{"formula": "Bi2In4SeTe8", "sg": "Cm, no. 8", "xc": "r²SCAN+D3(BJ)", "volume [Å³/atom]": 32.1}
{"formula": "ordered Hg0.5Zn0.5Se0.5Te0.5", "sg": "R3m, no. 160", "xc": "MACE-MPA-0 (machine-learned potential)", "remark": "without LO-TO splitting", "highest zone-center phonon frequency [cm-1]": 160}
{"formula": "FeNiSi2O6", "sg": "R-3", "xc": "RPBE", "net magnetic moment [μB/atom]": 0.60}
{"formula": "Al3BN4", "sg": "Pm, no. 6", "xc": "PBEsol", "hole mass (harmonic mean over directions) [m_e]": 0.822}
{"formula": "ordered InGa0.5Al0.5O3", "sg": "R3, no. 146", "case": "at 8 GPa", "xc": "PBEsol", "change in volume [%]": -3.757}
{"formula": "ordered Ga0.8Al0.2P0.4As0.6", "sg": "R3m, no. 160", "case": "(0001)-plane biaxial strain: -1%", "xc": "LDA", "hole mass (harmonic mean over directions) [m_e]": 0.164, "energy relative to the unstrained cell [meV/atom]": 2.582, "mean in-plane stress, positive in tension [GPa]": -1.897}
{"formula": "CdI2", "case": "sheet, biaxially strained in plane by +0.8%", "xc": "MS2", "ionization energy [eV]": 6.61}
{"formula": "HfCu5", "sg": "F-43m, no. 216", "case": "at 10 GPa", "xc": "PET-OMat-S (machine-learned potential)", "volume [Å³/atom]": 12.5}
{"formula": "BaCo2As2", "sg": "I4/mmm, no. 139", "case": "(001)-plane biaxial strain: +3%", "xc": "MACE-MPA-0 (machine-learned potential)", "volume [Å³/atom]": 20.4}
{"formula": "Cu2AuAg", "sg": "Pmm2", "case": "-0.5% biaxial strain in the (001) plane", "xc": "PBEsol", "longest distance from Ag to its first shell of neighbours [Å]": 2.784, "strain normal to the (001) plane [%]": 0.547}
{"formula": "PtNi", "sg": "P4/nmm, no. 129", "xc": "PBEsol", "net magnetic moment [μB/atom]": 0.46, "lab value": "PtNi (disordered, Fm-3m): saturation moment per atom 0.25 μB (disordered, vibrating sample magnetometer)"}
{"formula": "simple cubic Sb", "case": "initialized in Pm-3m symmetry", "xc": "PBEsol", "lattice constant a [Å]": 3.068, "density [g/cm³]": 7.003, "mean distance to the nearest neighbour [Å]": 3.068, "shortest distance from Sb to another atom [Å]": 3.068, "lab value": "a = 3.16 Å (diffraction); Sb (hexagonal, R-3m): density 6.69 g/cm³ (293 K)"}
{"formula": "AlBP2", "sg": "P-4m2", "xc": "SevenNet-0 (machine-learned potential)", "remark": "without LO-TO splitting", "highest zone-center phonon frequency [cm-1]": 600}
{"formula": "Ni3Cu5", "sg": "P2/m, no. 10", "case": "(010)-plane biaxial strain: +0.75%", "xc": "PBE", "remark": "doubtful", "density of states within about 0.2 eV of the Fermi level [states/eV per atom]": 0.859}
{"formula": "La2O2Se", "sg": "P-3m1, no. 164", "case": "(10-10)-plane biaxial strain: +0.5%", "xc": "GW (G₀W₀@PBE)", "calculated band gap [eV]": 3.65}
{"formula": "WReO6", "sg": "P4/mmm, no. 123", "case": "+3% strain applied along the [001] axis", "xc": "PET-OMAD-S (machine-learned potential)", "energy relative to the unstrained cell [meV/atom]": 21.11, "uniaxial stress, positive in tension [GPa]": 16.00}
{"formula": "Hf3NbO8", "sg": "P-4m2", "case": "at 6 GPa", "xc": "r²SCAN", "volume [Å³/atom]": 10.5}
{"formula": "BiSbSe3", "sg": "R3m", "case": "at 4 GPa", "xc": "r²SCAN", "lattice constant a [Å]": 4.024, "lattice constant c [Å]": 26.83, "density [g/cm³]": 7.515, "mean distance to the nearest neighbour [Å]": 2.820, "shortest distance from Se to its first shell of neighbours [Å]": 2.790, "longest distance from Se to its first shell of neighbours [Å]": 3.004}
{"formula": "ordered Hf0.5Zr0.5NbN2", "sg": "Pmm2, no. 25", "case": "(001)-plane biaxial strain: +2%", "xc": "r²SCAN", "longest distance from Nb to its first shell of neighbours [Å]": 2.275, "strain normal to the (001) plane [%]": -1.129}
{"formula": "InSbSe3", "case": "sheet, fixed BiSbSe3 cell", "xc": "HSE06", "remark": "doubtful", "ionization energy [eV]": 5.76}
{"formula": "NbAs", "sg": "I41md, no. 109", "case": "(110)-plane biaxial strain: +2%", "xc": "PBEsol", "energy relative to the unstrained cell [meV/atom]": 15.84, "mean in-plane stress, positive in tension [GPa]": 7.343}
{"formula": "Mg3ZnO4", "sg": "P-6m2", "xc": "PBEsol", "remark": "without LO-TO splitting", "highest zone-center phonon frequency [cm-1]": 573}
{"formula": "TaMoSTe3", "sg": "P3m1", "xc": "optB88-vdW", "volume [Å³/atom]": 25.6}
{"formula": "TiMo3N4", "sg": "P-6m2", "xc": "MS2", "density of states within about 0.2 eV of the Fermi level [states/eV per atom]": 0.424}